Q: What does GFN1-xTB (tight binding) give for Nb3SnS8 in R3m (remark: doubtful: it relaxed to a cell whose proportions differ from the given one's by over 8%)?
A: The computed bandgap is 0.00 eV.

Task: estimate the DFT (r2SCAN) result for Ca₂SO in P4/mmm.
Answer: computed bandgap 2.74 eV

Task: estimate the PBE0 result for KScTi2O6 in Amm2.
Answer: computed bandgap 4.76 eV

Q: What does PBE+D3 give for Sn3N4 in P31c (remark: doubtful: the gap is so narrow that the bands may be crossed or inverted)?
A: The computed bandgap is 0.13 eV.
When Sn3N4 (γ, spinel, Fd-3m) is measured, the band gap is 1.55 eV.

Q: What does DFT (r2SCAN) give for GaAl₆PAs₆ in Imm2?
A: The computed bandgap is 1.74 eV.

Task: estimate the HSE06@PBE result for CdHgZnSe3 in Imm2.
Answer: computed bandgap 0.97 eV

Task: estimate the HSE03 result for Ga₄As₃P in P-43m.
Answer: computed bandgap 1.54 eV
Measurements on Ga4As3P (alloy, F-43m) find a band gap of 1.72 eV (film, photoluminescence).

Q: What does LAK give for Cu4SnBi10 in R3m?
A: The computed bandgap is 0.00 eV.